Simulation summary

Compound, Space group, Case, Theory, Remark, Result, expt.
CH6N4O4, P21/c, at 6 GPa, rVV10, -, volume per atom 7.4 Å3/atom, "CH6N4O4 (P21/c) at ambient pressure: volume 9.09 Å³/atom (296 K, diffraction)"
intermetallic Ni2In, Cmcm, -, DFT-r2SCAN, -, a-axis lattice constant 3.569 Å; b-axis lattice constant 11.59 Å; length of lattice vector c 3.927 Å; mass per unit volume 9.498 g cm⁻³; average nearest-neighbor distance 2.551 Å; shortest Ni–neighbor distance in the first coordination shell 2.549 Å, -
wolframite-type nickel(II) molybdate, P2/c, -1% biaxial strain in the (001) plane, DFT-r2SCAN, -, net magnetic moment μ 0.33 Bohr magnetons per atom, -
intermetallic Mn4FePtNi4, P4/m, -, PET-OMat-S (machine-learned potential), -, bulk modulus 162 GPa, -
intermetallic Mn2Hg5Ga, Pbam, -, PET-OMat-S (machine-learned potential), not the ground state, softest optical mode frequency at q = 0 (negative if unstable) 13.58 cm⁻¹, -
VCuAl, P4/nmm, -1% biaxial strain in the (100) plane, DFT-r2SCAN, -, volume per atom 13.1 Å3/atom, -
intermetallic Co2PtPdNi4, Pmm2, -, rMS-RPBEl, doubtful: it includes the strain energy of another functional's geometry, formation enthalpy -0.04 eV atom⁻¹, -
intermetallic Co3CuAl2, P3m1, -, v2-sregTM, -, electronic density of states near the Fermi level (within about 0.2 eV) 0.645 states/eV per atom; degree of spin polarisation around EF -36.61 %; largest on-site spin moment 1.482 Bohr magnetons, -
intermetallic CdPt5Pd2, I4/mmm, -, HISS, -, volume per atom 15.3 Å3/atom, -
RhSeBr, P3m1, on the lattice of RhTeBr, DFT (LDA), -, bulk modulus 12 GPa, -
Ag4ZnMgSi2S8, Amm2, -, DFT-HSE06, -, calculated band gap Eg 2.44 eV, -
FeCuBa2O3S, P4/nmm, -, DFT-HSE06, -, net magnetic moment μ 0.62 Bohr magnetons per atom, -